{"formula": "Cu3AlTe4", "sg": "I-42m", "xc": "LDA", "remark": "doubtful: it includes the strain energy of another functional's geometry", "E_f [eV/atom]": -0.14}
{"formula": "Ti3Mo3Al2", "sg": "R32", "xc": "PBEsol", "E_f [eV/atom]": -0.27}
{"formula": "CaTlSCl", "sg": "R3m", "xc": "optB88-vdW", "E_f [eV/atom]": -1.89}
{"formula": "Pd2AuZn3", "sg": "P4/mmm", "xc": "r2SCAN", "E_f [eV/atom]": -0.46}
{"formula": "K2SbBr5", "sg": "C2", "xc": "PBEsol", "E_f [eV/atom]": -1.30}
{"formula": "MgAuZn2", "sg": "I4/mmm", "xc": "mBEEF", "remark": "doubtful: it includes the strain energy of another functional's geometry", "E_f [eV/atom]": -0.34}
{"formula": "Ni5Co2Cu4", "sg": "Cm", "xc": "PBEsol", "E_f [eV/atom]": 0.07}
{"formula": "MgCd3Ge2", "sg": "Pn-3m", "xc": "PET-OMat-S (machine-learned potential)", "E_f [eV/atom]": 0.02}
{"formula": "In3Ga3Se4Te2", "sg": "Cm", "xc": "r²SCAN+D4", "remark": "doubtful: it includes the strain energy of another functional's geometry", "E_f [eV/atom]": -0.56}
{"formula": "Mg2ZnCdS4", "sg": "Cm", "xc": "PBEsol", "E_f [eV/atom]": -1.05}
{"formula": "Pt3Zn2O8", "sg": "C2/m", "xc": "PBEsol", "E_f [eV/atom]": -0.83}
{"formula": "Ta7W", "sg": "P-4m2", "xc": "PET-OMAD-S (machine-learned potential)", "E_f [eV/atom]": 0.03}
{"formula": "Sr2Si3", "sg": "Cmcm", "xc": "PBEsol", "E_f [eV/atom]": -0.45}
{"formula": "Rb2TeO2F4", "sg": "C2/m", "xc": "HSE06", "E_f [eV/atom]": -2.10}
{"formula": "W2Mo4C5Si", "sg": "P3m1", "xc": "HSE06", "E_f [eV/atom]": -0.12}
{"formula": "Ti3TaS2Te5Se", "sg": "Pm", "xc": "rVV10", "E_f [eV/atom]": -0.79}
{"formula": "Cu3Ni3Sn2", "sg": "Pm", "xc": "PBEsol", "E_f [eV/atom]": -0.12}
{"formula": "InTaO4", "sg": "C2/m", "xc": "r2SCAN", "E_f [eV/atom]": -2.60}
{"formula": "MgRhZn", "sg": "I4/mmm", "xc": "LDA", "remark": "doubtful: it includes the strain energy of another functional's geometry", "E_f [eV/atom]": -0.31}
{"formula": "Ba3Pd3Cu", "sg": "C2/m", "xc": "LDA", "remark": "doubtful: it includes the strain energy of another functional's geometry", "E_f [eV/atom]": -0.40}
{"formula": "Sc6RuTe2", "sg": "P-62m", "xc": "r²SCAN+rVV10", "remark": "doubtful: it includes the strain energy of another functional's geometry", "E_f [eV/atom]": -0.82}
{"formula": "TiNbO4", "sg": "Pmma", "xc": "MACE-MPA-0 (machine-learned potential)", "E_f [eV/atom]": -2.86}
{"formula": "AlGa3Se6", "sg": "Cm", "xc": "PBEsol+D3(BJ)", "remark": "doubtful: it includes the strain energy of another functional's geometry", "E_f [eV/atom]": -0.52}
{"formula": "HfZr3Pt4Ga2Bi2", "sg": "C2", "xc": "HSE06", "E_f [eV/atom]": -1.06}
{"formula": "Hf5ZrS2Se10", "sg": "P1", "xc": "vdW-DF-cx", "remark": "doubtful: it includes the strain energy of another functional's geometry", "E_f [eV/atom]": -1.47}
{"formula": "Mg2GaIn3O8", "sg": "R3m", "xc": "WC", "remark": "doubtful: it includes the strain energy of another functional's geometry", "E_f [eV/atom]": -1.96}
{"formula": "Rb3As2", "sg": "C2/c", "xc": "MACE-MPA-0 (machine-learned potential)", "E_f [eV/atom]": -0.37}
{"formula": "BaAgCrTe3", "sg": "P21/m", "xc": "r2SCAN", "remark": "doubtful: it includes the strain energy of another functional's geometry", "E_f [eV/atom]": -0.87}
{"formula": "Rb2InBr5", "sg": "P4/mmm", "xc": "r2SCAN", "E_f [eV/atom]": -1.63}
{"formula": "Ni2CuAl", "sg": "I-4m2", "xc": "PBEsol", "E_f [eV/atom]": -0.35, "lab value": "Ni2CuAl (alloy, Pm-3m): formation enthalpy -155.6 kJ/mol (high-temperature direct reaction calorimetry)"}
{"formula": "YSc2N", "sg": "R-3m", "xc": "LDA", "remark": "doubtful: it includes the strain energy of another functional's geometry", "E_f [eV/atom]": -1.20}
{"formula": "Hf4Te7S", "sg": "P3m1", "xc": "TM", "remark": "doubtful: it includes the strain energy of another functional's geometry", "E_f [eV/atom]": -0.95}